Calculated properties

PBE run on MnLa₃ON₄ (No. 140) finished: formation enthalpy = -1.49 eV/atom
PBE run on VMnO₄ (No. 11) finished: ρ_calc = 3.81 g/cm3, energy above the lowest-energy combination of other phases = 13 meV atom⁻¹, cohesive energy (E_coh) = 5.68 eV/atom
r2SCAN run on Mn₂AsSe (No. 141) (remark: the magnetic order is undecided) finished: total magnetic moment per atom = 2.23 Bohr magnetons per atom
PBEsol+DMFT at 600 K run on Mn₇SrO₁₂ (No. 204) finished: percentage of magnetic-ion-derived states at the poorer edge of the DMFT gap Eg, reported as 0 if Eg is zero or set by a wide band = 0.0 %, mean long-time local moment on manganese in dynamical mean-field theory = 3.8 μ_B
HSE06 run on RbVCl3 (P63/mmc) finished: theoretical VBM–CBM gap = 4.40 eV
PBE run on ScO₂H (No. 166) finished: cell volume per atom = 10.2 Å3/atom
r2SCAN run on SbSeOF₇ (No. 8) finished: ρ_calc = 3.66 g/cm3, energy above the lowest-energy combination of other phases = -35 meV atom⁻¹, cohesive energy (E_coh) = 3.47 eV/atom
r2SCAN run on silicon dioxide (SiO₂) (No. 194) finished: theoretical minimum direct band gap = 6.32 eV; vs experiment: SiO2 (P42/mnm): optical gap 8.75 eV (single crystal, 290 K, optical absorption threshold)
r²SCAN with spin-orbit coupling in second variation run on MoCrKF₇ (No. 8) finished: orbital moment mL of the most magnetic atom calculated with r²SCAN = -0.028 μ_B
r²SCAN+D3 run on CuBiS₂ (No. 62) finished: cell volume per atom = 21.5 Å3/atom; vs experiment: volume 21.85 Å³/atom (diffraction)
r²SCAN+rVV10 run on Sn₄NdSb₄ (No. 164) finished: ρ_calc = 6.73 g/cm3, density of states at the Fermi level = 0.289 per eV per atom
r2SCAN run on SnTi₅ (No. 65) finished: total magnetic moment per atom = 0.71 Bohr magnetons per atom
r²SCAN+U+rVV10 run on V₂SCl₃ (No. 15) finished: cell volume per atom = 19.7 Å3/atom
r²SCAN+U run on U3O8 (Ama2) finished: shear modulus = 52 GPa, tensile modulus = 140 GPa; vs experiment: U3O8 (Amm2): Young's modulus 172.2 GPa (293 K)
r2SCAN run on VRhO₄H (No. 10) (remark: the magnetic order is undecided) finished: total magnetic moment per atom = 0.14 Bohr magnetons per atom
r²SCAN+rVV10 run on CH9P2O2N (P1) finished: theoretical VBM–CBM gap = 4.56 eV
r²SCAN+rVV10 run on TlP₆I (No. 5) finished: total magnetic moment per atom = 0.00 Bohr magnetons per atom
r²SCAN+rVV10 run on NiIBr (No. 186) finished: ρ_calc = 5.60 g/cm3, energy above the lowest-energy combination of other phases = 25 meV atom⁻¹, cohesive energy (E_coh) = 3.11 eV/atom
r²SCAN+rVV10 run on In₂CaP₂ (No. 194) finished: B0 = 62 GPa
HSE06 run on Au₂LiP (No. 141) finished: theoretical minimum direct band gap = 1.74 eV
r2SCAN run on Nb₂KF₆ (No. 9) finished: maximum local magnetic moment = 0.73 μ_B
a test of r²SCAN's magnetic order (no splitting calculated) run on ruthenium(VIII) oxide (RuO₄) (No. 15) finished: average altermagnetic spin splitting (HSE06) = 0.000 eV
DD-r²SCANH run on Be₂SO₄F₂ (No. 122) finished: theoretical VBM–CBM gap = 12.38 eV
HSE06+D3 run on NbKSe₂ (No. 194) finished: theoretical VBM–CBM gap = 1.33 eV
r²SCAN+U run on Be₂FeP₂O₈ (No. 81) finished: formation enthalpy = -2.54 eV/atom
r2SCAN run on Sr2La2CoN4 (I4/mmm) finished: ρ_calc = 5.66 g/cm3, energy above the lowest-energy combination of other phases = 5 meV atom⁻¹, cohesive energy (E_coh) = 4.98 eV/atom
r²SCAN+U+rVV10 run on Cr₂MnO₂F₄ (No. 136) finished: theoretical VBM–CBM gap = 2.02 eV
PBE run on Ta₂NaH₇ (No. 63) finished: cell volume per atom = 8.1 Å3/atom
PBE run on Bi₂ZnHf₂ (No. 71) finished: theoretical VBM–CBM gap = 0.00 eV
r²SCAN+rVV10 run on orthorhombic beryllium silicon nitride (No. 33) finished: formation enthalpy = -1.46 eV/atom
r²SCAN+rVV10 run on Nb₅Ti₂C (No. 12) finished: total magnetic moment per atom = 0.00 Bohr magnetons per atom
HSE06 run on trilithium niobate (Li₃NbO₄) (No. 217) finished: formation enthalpy = -2.50 eV/atom